Computed values

Formula; Symmetry; System; Method; Remark; Result; measured
tungsten disulphide (WS₂); P6₃/mmc; +1% equibiaxial strain in (0001); PBE+D3(BJ); -; strain perpendicular to the (0001) plane -0.311 %; -
titanium arsenide (TiAs); Fm3̄m; -; r²SCAN; -; average volume per atom 17.3 Å^3/atom; -
Zr₂PbSrO₆; P4/mmm; -; PW91; doubtful: it includes the strain energy of another functional's geometry; ΔEf -2.95 eV/atom; -
CoLi₃F₆; R3̄; -; GGA-PBE; -; ΔEf -2.50 eV/atom; -
ordered In₀.₇₅Ga₀.₂₅P; Amm2; +1.5% equibiaxial strain in (001); GGA-PBE; -; calculated band-gap energy 0.53 eV; In0.75Ga0.25P (P63mc): band gap 1.6 eV (nanostructure, 10 K, photoluminescence assigned to band-to-band emission)
Ni₂CoFe₅B₈; Pm; under uniaxial strain of +2% in the [100] direction; WC; -; magnetic moment 0.24 μ_B/atom; -
GeSiO₃; -; isolated sheet; GGA-PBE; -; calculated band-gap energy 4.34 eV; -
SiO2; Pccn; +2% biaxial strain in the (100) plane; GGA-PBEsol; -; me* 0.51 m₀; SiO2 (amorphous): electron mass 0.5 m_e (film, tunnelling effective mass, thermally grown thin oxide, Fowler-Nordheim tunnelling)
ferroelectric LiNbO3; R3c; -; revPBE; doubtful: it includes the strain energy of another functional's geometry; ΔEf -2.42 eV/atom; formation enthalpy -1342 kJ/mol (rhombohedral, powder, 298 K, oxide melt solution calorimetry with thermochemical cycle)
ordered Ge₀.₇₅Si₀.₂₅; Cm; +3% (001) biaxial strain, out-of-plane dimension fixed; Tersoff (force field); -; "E_strained − E_unstrained 22.69 meV atom⁻¹; average in-plane normal stress (+ tensile, − compressive) 5.183 GPa"; -
zinc-blende Si₀.₅Ge₀.₅; -; -; SCAN; -; average volume per atom 21.3 Å^3/atom; -
Cu₈O₃S; P4̄2m; under uniaxial strain of -2% in the [110] direction; MACE-MPA-0+D3(BJ) (machine-learned potential); -; "E_strained − E_unstrained -0.370 meV atom⁻¹; uniaxial stress (tension positive) 0.439 GPa"; -
ordered LiTa₀.₅Nb₀.₅O₃; R3; -; GGA-PBEsol; -; "length of lattice vector a 5.138 angstrom; c-axis lattice parameter 13.79 angstrom; density ρ 6.062 g/cc; avg. NN distance rNN 1.932 angstrom; smallest first-neighbour distance of lithium 2.035 angstrom; d_max from Li to its first coordination shell 2.277 angstrom"; -
ordered Hf₀.₅Zr₀.₅O₂; P4̄m2; under uniaxial strain of +0.8% in the [110] direction; WC; -; me* 0.86 m₀; -
Zr₂HfSe₆; I4/mmm; -; MACE-MPA-0 (machine-learned potential); -; average volume per atom 23.7 Å^3/atom; -
Zn₂Mn₉MgO₁₆; C2; -; r²SCAN; -; magnetic moment 0.18 μ_B/atom; -